Simulation summary

InGaPAs (space group R3m) | PBEsol | volume 24 Å³ per atom
NbTaCSi (space group #25) | LDA | volume 14 Å³ per atom
PbGeAs₂ (space group #160) | rev-vdW-DF2 (remark: without LO-TO splitting) | highest zone-center phonon 277 cm⁻¹
ordered Ta₀.₂Nb₀.₈N (space group #38) | PET-OMat-S (machine-learned potential) | volume 11 Å³ per atom
Ga₅Al₂NAs₆ (space group #8) | PBEsol (remark: doubtful: a label or description may not fit the structure that was computed) | lattice constant a 6.717 Å | lattice constant b 3.909 Å | lattice constant c 22.43 Å | β of the conventional cell 95.73 °
4H-ZnS (space group P63mc), +1.5% biaxial strain in the (0001) plane | r²SCAN | lattice constant a 3.865 Å | lattice constant c 12.36 Å | density 4.048 g/cm³ | mean distance to the nearest neighbour 2.339 Å | shortest distance from Zn to its first shell of neighbours 2.337 Å | longest distance from Zn to its first shell of neighbours 2.355 Å; vs lab value: unstrained ZnS (4H, P63mc): a = 3.806, c = 12.44 Å; unstrained ZnS (phase not stated): density 4.04 g/cm³
CdZnSnO₄ (space group #51), (001)-plane biaxial strain: -1.6% | vdW-DF-cx | volume 13 Å³ per atom
In₂ScTiO₆ (space group #87), fixed La₂ScTiO₆ cell | PBE | mean distance to the nearest neighbour 2.099 Å | mean distance from the In site to its 8 nearest neighbours 2.626 Å
Ga2Al2N3P (space group Cm), +2.4% uniaxial strain along [010] | PBE | density of states within about 0.2 eV of the Fermi level 0.012 states/eV per atom | energy relative to the unstrained cell 4.683 meV/atom | uniaxial stress, positive in tension 4.747 GPa
K₂CdSe₂O₆ (space group #166) | LDA | formation energy -1.6 eV per atom
ordered CdS₀.₅Se₀.₅ (space group #115), (110)-plane biaxial strain: -1.5% | Stillinger-Weber (force field) | energy relative to the unstrained cell 4.027 meV/atom | mean in-plane stress, positive in tension -1.663 GPa
CuO (space group F-43m) | PBEsol | volume 11 Å³ per atom; vs lab value: CuO (C2/c): volume 9.85 Å³/atom (diffraction)
HfZrCSe (space group #160), (0001)-plane biaxial strain: -1.2% | PBE (remark: doubtful) | mean Fermi velocity 5.265 10⁵ m/s
GaBNAs (space group #187), fixed AlBNAs cell | PBE+D3(BJ) | mean distance to the nearest neighbour 1.876 Å | mean distance from the Ga site to its 3 nearest neighbours 1.876 Å
ordered Ba₀.₅Sr₀.₅Au₅ (space group #191) | PW91 | density of states within about 0.4 eV of the Fermi level 0.371 states/eV per atom
Mo₃Co₂C (space group #213) | PBE | magnetic moment 0.4 μB per atom
Sc₂GaBiO₆ (space group #8) | LDA | formation energy -2.7 eV per atom
ordered HgSe₀.₅Te₀.₅ (space group #160) | PBE | bulk modulus 37 GPa
Gd10NiSb5 (space group I422) | PBE+U | magnetic moment 5.0 μB per atom
ZrSnSe2Te2, sheet, +3% biaxial strain in its plane | PBEsol (remark: doubtful) | work function 5.6 eV
GeBiSbTe₄ (space group #160) | rev-vdW-DF2 (remark: doubtful) | density of states within about 0.2 eV of the Fermi level 0.171 states/eV per atom
Ta₃Ge₂Si (space group #164) | PET-OMAD-S (machine-learned potential) | volume 17 Å³ per atom
Ag₃Zn₃Sn₂ (space group #25), fixed Ag₃Cd₃Sn₂ cell | PBE | density of states within about 0.2 eV of the Fermi level 0.360 states/eV per atom
wurtzite GaN (space group P63mc), +2.4% biaxial strain in the (11-20) plane | GFN1-xTB (tight binding) | energy relative to the unstrained cell 8.959 meV/atom | mean in-plane stress, positive in tension 4.463 GPa